Calculated properties

As measured, BiCuOSe (P4/nmm) has a bulk modulus of 83 GPa (powder, synchrotron XRD in diamond anvil cell).
Q: What does rVV10 give for BiCuOSe (P4/nmm)?
A: The compression modulus is 75 GPa.

Task: estimate the vdW-DF2 result for B2 YIr (Pm-3m).
Answer: magnetization M 0.00 μB/atom

As measured, Cs3Sb2Br9 (P-3m1) has an optical gap of 2.3 eV (trigonal).
Q: What does DD-r2SCANH with spin-orbit coupling give for Cs3Sb2Br9 (P-3m1) (on the r2SCAN+rVV10 structure)?
A: The theoretical Eg (direct) is 2.96 eV.

Task: estimate the BEEF-vdW result for full-Heusler Ru2TiGe.
Answer: average volume per atom 14.1 A^3/atom

In experiments on MgSiO3 (R-3), the bulk modulus is 212 GPa (ilmenite, Brillouin scattering).
Q: What does B3LYP give for akimotoite (MgSiO3)?
A: The compression modulus is 203 GPa.

As measured, LiH (Fm-3m) has a volume of 8.45 Å³/atom (diffraction).
Task: estimate the vdW-DF3-opt2 result for LiH (Fm-3m).
Answer: average volume per atom 7.9 A^3/atom

As measured, ZrNi (Cmcm) has a Debye temperature of 270 K (CrB type).
Q: What does HSE06 give for B33 ZrNi (Cmcm)?
A: The Debye temperature is 293 K.

Task: estimate the BLYP result for L21 Ru2VSi.
Answer: formation enthalpy -0.40 eV atom⁻¹

Task: estimate the B3LYP result for cubic GdIn3 (Pm-3m).
Answer: spin magnetic moment of Gd 7.18 μ_B

Task: estimate the OFR2 result for C15 TmPt2.
Answer: formation enthalpy -1.15 eV atom⁻¹

Measurements on Rb3Sb2Br9 (P-3m1) find a volume of 37.89 Å³/atom (diffraction).
Q: What does LAK give for trigonal Rb3Sb2Br9 (P-3m1)?
A: The average volume per atom is 37.1 A^3/atom.

As measured, Zr (P63/mmc) has a bulk modulus of 92 GPa (hcp (alpha), 300 K, XRD P-V-T data).
Q: What does vdW-DF2 give for hcp Zr?
A: The compression modulus is 89 GPa.

In the lab, TbScO3 (Pnma) shows a volume of 12.39 Å³/atom (diffraction).
Q: What does vdW-DF2 give for perovskite TbScO3?
A: The average volume per atom is 13.1 A^3/atom.

When GeS (Pnma) is measured, the band gap is 1.8 eV (orthorhombic).
Task: estimate the PBE0 result for orthorhombic GeS (Pnma).
Answer: theoretical Eg 2.36 eV

As measured, Ba2YbTaO6 (Fm-3m) has a volume of 14.77 Å³/atom (diffraction).
Q: What does revPBE+D3 give for cubic Ba2YbTaO6 (Fm-3m)?
A: The average volume per atom is 15.0 A^3/atom.

Q: What does PBEsol give for monoclinic Bi2Hg3S2Cl8 (C2/m)?
A: The formation enthalpy is -0.78 eV atom⁻¹.

Measurements on CdCl2 (R-3m) find a volume of 24.94 Å³/atom (diffraction).
Q: What does optB88-vdW give for rhombohedral CdCl2 (R-3m)?
A: The average volume per atom is 25.1 A^3/atom.

Task: estimate the revPBE+D3 result for Sn4As3 (R-3m) (remark: the same as without the splitting, since it is a metal in revPBE+D3).
Answer: highest Γ phonon frequency (with NAC) 170 cm^-1

Task: estimate the PBE0 result for orthorhombic FeOCl (Pmmn).
Answer: polycrystalline shear modulus G 13.8 GPa, polycrystalline elastic modulus E 34.2 GPa, Poisson's ratio of a randomly oriented polycrystal 0.241, stiffness matrix element C11 140 GPa, stiffness matrix element C12 48.1 GPa and stiffness matrix element C13 0.8 GPa

Q: What does HSE06 give for monoclinic Na2CdGe2Se6 (Cc)?
A: The unit-cell edge length a is 7.785 Å, the unit cell dimension b is 13.311 Å, the c is 12.276 Å and the β angle is 99.28 °.

Experimentally, KCu3S2 (C2/m) has a = 14.773, b = 3.946, c = 8.182 Å (single crystal, X-ray diffraction, on the paper's own axes).
Q: What does vdW-DF2 give for monoclinic KCu3S2 (C2/m) (remark: it relaxed far from the starting structure)?
A: The unit-cell edge length a is 15.452 Å, the unit cell dimension b is 4.059 Å, the c is 9.327 Å and the β angle is 121.14 °.

When ThS (Fm-3m) is measured, a = 5.685 Å (X-ray diffraction).
Q: What does PBEsol give for ThS (Fm-3m)?
A: The unit-cell edge length a is 5.654 Å.

When ZnAs2 (P21/c) is measured, the band gap is 0.92 eV.
Q: What does G0W0@r2SCAN give for monoclinic ZnAs2 (at the r²SCAN equilibrium geometry)?
A: The theoretical Eg is 1.08 eV.

As measured, YH2 (Fm-3m) has a formation enthalpy of -221.8 kJ/mol (cubic, 298 K).
Task: estimate the RPBE result for δ-YH2.
Answer: formation enthalpy -0.62 eV atom⁻¹

In experiments on BeO (P63mc), the refractive index is 1.719 (bromellite (wurtzite type), at 589 nm) and the size of the birefringence is 0.015 (bromellite, at 589 nm).
Task: estimate the HSE06 result for wurtzite BeO (P63mc) (remark: of the electrons alone, at long wavelengths).
Answer: refractive index 1.71 and refractive index anisotropy (Δn) 0.0157

When Er (P63/mmc) is measured, the bulk modulus is 44.4 GPa (hexagonal).
Q: What does r2SCAN0 give for Er (P63/mmc)?
A: The compression modulus is 48 GPa.

In the lab, PrNi (Cmcm) shows a volume of 22.06 Å³/atom (diffraction).
Q: What does PBE+D3 give for orthorhombic PrNi (Cmcm)?
A: The average volume per atom is 21.6 A^3/atom.

When In6S7 (P21/m) is measured, the band gap is 0.64 eV (single crystal, electrical conductivity and Hall coefficient against temperature).
Task: estimate the GLLB-SC result for monoclinic In6S7 (P21/m) (at the r²SCAN equilibrium geometry).
Answer: theoretical Eg (direct) 0.65 eV

Measurements on Cs2NaBiCl6 (Fm-3m) find an optical gap of 3.1 eV (powder, diffuse reflectance).
Task: estimate the PBE0 result for elpasolite Cs2NaBiCl6 (after r2SCAN+rVV10 structural relaxation).
Answer: theoretical Eg 5.39 eV

In the lab, EuTiO3 (Pm-3m) shows a Young's modulus of 280 GPa (from the resonant ultrasound elastic moduli of Li et al.), a C11 of 307.2 GPa (cubic perovskite, single crystal, 288 K, resonant ultrasound spectroscopy) and a C12 of 107.1 GPa (at 288 K, by resonant ultrasound spectroscopy, on a single crystal).
Q: What does LAK give for cubic EuTiO3 (Pm-3m)?
A: The polycrystalline shear modulus G is 112 GPa, the polycrystalline elastic modulus E is 281 GPa, the Poisson's ratio of a randomly oriented polycrystal is 0.257, the stiffness matrix element C11 is 350 GPa, the stiffness matrix element C12 is 114 GPa and the stiffness matrix element C13 is 114 GPa.

Task: estimate the LDA result for monoclinic K2Mo3O10 (C2/c).
Answer: formation enthalpy -2.30 eV atom⁻¹

When PrH2 (Fm-3m) is measured, the formation enthalpy is -200 kJ/mol (single crystal, 298 K).
Q: What does r2SCAN+rVV10 give for fluorite-type PrH2?
A: The formation enthalpy is -0.74 eV atom⁻¹.